| Crystal | Symmetry | Case | Functional | Remark | Result | lab value |
|---|---|---|---|---|---|---|
| paramontroseite VO2 | Pnma | Hf substituting for V, 1 in 8 | DFT-HSE06 | doubtful: the cells may differ in a second way, such as a distortion that only some of them made, so their differences needn't come from the stated change | largest single-site spin moment (m_max) 1.429 μ_B | - |
| BaPdSn(001) surface | P213 | 10.6 Å thin film | DFT-PBEsol | - | work function Φ 3.3 eV | - |
| Li6Sn2SiF18 | P3 | - | r²SCAN+D3(BJ) | - | E_f -3.1 eV atom⁻¹ | - |
| Sc2MnS4 | C2/m | - | mBEEF | - | largest single-site spin moment (m_max) 4.419 μ_B | Sc2MnS4 (cubic spinel, Fd-3m): ordered moment = 5.27 μB (single crystal, for Mn, 1.38 K, single-crystal neutron diffraction refinement) |
| YRh2Zn3 | P6/mmm | - | DFT-PBEsol | - | electronic density of states near the Fermi level (within about 0.4 eV) 0.641 states/eV per atom | - |
| Ag3GaTe4 | I-42m | neutral V_Te center, simulation box of 32 atoms | SOGGA | - | electronic density of states near the Fermi level (within about 0.4 eV) 0.535 states/eV per atom | - |
| Ca4Al2N(110) surface | I41/amd | 5.1 Å thin film | DFT-r2SCAN | - | surface energy σ 1.0 J m⁻² | - |
| Nb2Rh3Zn | P4/mmm | - | HISS | - | electronic density of states near the Fermi level (within about 0.2 eV) 0.624 states/eV per atom | - |
| HfTaSn2S8 | C2/m | - | HSE06+D3(BJ) | - | electronic density of states near the Fermi level (within about 0.4 eV) 0.171 states/eV per atom | - |
| PtTe2 | P63mc | sheet, 3 layers | SG4 | - | electronic density of states near the Fermi level (within about 0.2 eV) 0.282 states/eV per atom | - |
| K4CuP2 | R-3m | - | DFT-r2SCAN | - | electronic density of states near the Fermi level (within about 0.4 eV) 0.412 states/eV per atom; near-E_F spin polarization -60.84 %; largest single-site spin moment (m_max) 0.173 μ_B | - |
| Pt2Ni | I4/mmm | - | rVV10 | doubtful | magnetocrystalline anisotropy energy (positive for an easy axis) -0.263 meV per atom; MAE per unit volume (positive for easy-axis anisotropy) -2.893 MJ/m³ | - |
| Ag5Pb2O6 | P-31m | neutral V_Ag center (6-fold site), simulation box of 26 atoms | DFT-r2SCAN | - | electronic density of states near the Fermi level (within about 0.4 eV) 0.068 states/eV per atom | - |
| Np4SO3 | Pm-3m | - | DFT-PBEsol | - | cell volume per atom 15 Å³/atom | - |
| CdF2(110) surface | P42/mnm | 7.2 Å thin film | DFT-PBEsol | - | electron affinity 5.5 eV | CdF2 (fluorite, Fm-3m): electron affinity = 4 eV (single crystal, photoemission yield) |
| Ta3Ni | Pm-3n | - | DFT-HSE06 | doubtful: it includes the strain energy of another functional's geometry | E_f 0.0 eV atom⁻¹ | - |
| Nb4CrN5 | I4/m | (100) surface, 10.3 Å film | DFT-PBEsol | doubtful | electronic density of states near the Fermi level (within about 0.2 eV) 0.451 states/eV per atom | - |
| NbCuSn(010) surface | Pnma | 5.8 Å thin film | DFT-HSE06 | - | calculated energy gap 0.0 eV | - |
| GdLuNi4Al10 | C2/m | - | SevenNet-l3i5 (machine-learned potential) | - | E_f -0.6 eV atom⁻¹ | - |
| wolframite-type MgMoO4 | P2/c | - | WC | - | calculated largest gap near E_F 2.469 eV; calculated ε(lowest unoccupied) − ε(highest occupied) 2.469 eV | MgMoO4 (C2/m): band gap = 4.97 eV (single crystal, optical absorption edge) |
| Ca2PtPd3Al4 | P-4m2 | neutral Pt_Pd center (5-fold site), 30-atom simulation cell, with respect to the elemental phases | DFT-HSE06 | doubtful: it includes the strain energy of another functional's geometry | E_form -0.8 eV | - |
| HfZr3TiN5 | I4mm | F_N center (next to 4 Hf and 2 Zr), 1 in every 25 substituted | DFT-r2SCAN | - | a-axis length 3.206 Å; c-axis length 22.62 Å; average distance from the impurity site to the 6 nearest atoms 2.457 Å; atomic volume change ΔΩ/Ω_0 0.819 % | - |
| V2Te3 | - | Bi_Te center (site 1 of 3) in a sheet, dopant: Bi, 5.56% | BEEF-vdW | doubtful | work function Φ 4.7 eV | - |
| BaSrMg2Ag2 | Fmm2 | - | DFT (LDA) | doubtful: it includes the strain energy of another functional's geometry | mixing energy relative to BaMgAg and SrMgAg in the I4/mmm structure 0.450 meV per atom | - |
| CrAu12Ag3 | P4/mmm | - | optB86b-vdW | - | electronic density of states near the Fermi level (within about 0.4 eV) 0.365 states/eV per atom; near-E_F spin polarization 8.73 %; largest single-site spin moment (m_max) 3.661 μ_B | - |
| La3Ni2Si3(001) surface | Cmcm | 7.6 Å thin film | DFT-HSE06 | - | calculated energy gap 0.0 eV | - |
| Al2SeS2 | Cc | - | PET-MAD-S 1.6 (machine-learned potential) | - | cell volume per atom 23 Å³/atom | - |
| VCo4Ga3 | I4/mmm | - | MACE-MPA-0 (machine-learned potential) | - | c44 109.3 GPa; isotropic Poisson ratio (VRH) 0.355; isotropic aggregate V_P 5.562 km/s; transverse wave speed c_T in a polycrystalline solid 2.636 km/s; Debye temperature Θ_D from the average sound velocity 385.9 K | - |
| Cu2HgSiS4 | Pmn21 | Au_Hg center, 1 in every 4 substituted | DFT-HSE06 | - | calculated ε(lowest unoccupied) − ε(highest occupied) 0.000 eV | - |
| VCoNi2Si5(010) surface | Imm2 | 7.6 Å thin film | DFT-PBEsol | - | surface energy σ 1.9 J m⁻² | - |
| Ga3Al5As8 | Cm | Pb substituting for Al (site 3 of 4), 1 in 20 | r²SCAN+rVV10 | - | calculated largest gap near E_F 1.199 eV; calculated ε(lowest unoccupied) − ε(highest occupied) 0.000 eV | - |
| MgAs2 | Pna21 | - | DFT-HSE06 | - | calculated energy gap 1.8 eV | - |